DFT results

BaVO6As (space group P2_1/c) by DFT (r2SCAN) => volume 14.5 Å³ per atom
Na2CuF4 (space group P21/c) by DFT (r2SCAN) => volume 12.0 Å³ per atom; vs expt.: volume = 12.26 Å³/atom (diffraction)
B13N2 (space group C2/m) by DFT (r2SCAN) => volume 7.1 Å³ per atom; vs expt.: B13N2 (R-3m): volume = 7.00 Å³/atom (297 K, diffraction)
PrBa2SbO6 (space group Fm-3m) by DFT (r2SCAN) => volume 16.1 Å³ per atom
CrScSr2AsO3 (space group P4/nmm) by DFT (r2SCAN) => volume 16.7 Å³ per atom
α-Zr2N2S by DFT (r2SCAN) => volume 14.6 Å³ per atom; vs expt.: volume = 14.43 Å³/atom (diffraction)
marcasite NaO2 by DFT (r2SCAN) => volume 13.2 Å³ per atom; vs expt.: volume = 13.53 Å³/atom (diffraction)
InS (space group P6_3/mmc) by r2SCAN+rVV10 => volume 26.3 Å³ per atom; vs expt.: InS (Pnnm): volume = 23.29 Å³/atom (diffraction)
AlNaTe2 (space group I4/mcm) by r2SCAN+rVV10 => volume 28.7 Å³ per atom
Au2CaSiTe4 (space group I222) by r2SCAN+rVV10 => volume 30.6 Å³ per atom
ilmenite-type MnNaCl3 by r2SCAN+U => volume 23.4 Å³ per atom; vs expt.: volume = 23.36 Å³/atom (diffraction)
CaSiP2 (space group P41212) by DFT (r2SCAN) => volume 21.2 Å³ per atom
Ga4Mn (space group Im-3m) by DFT (r2SCAN) => volume 17.3 Å³ per atom
LuNaS2 (space group R-3m) by DFT (r2SCAN) => volume 21.6 Å³ per atom; vs expt.: volume = 21.49 Å³/atom (293 K, diffraction)
Ho4Ba3O9 (space group R32) by DFT (r2SCAN) => volume 16.8 Å³ per atom; vs expt.: Ho4Ba3O9 (R3): volume = 16.86 Å³/atom (diffraction)
beta-UCdO4 by DFT (r2SCAN) => volume 14.2 Å³ per atom; vs expt.: volume = 14.09 Å³/atom (diffraction)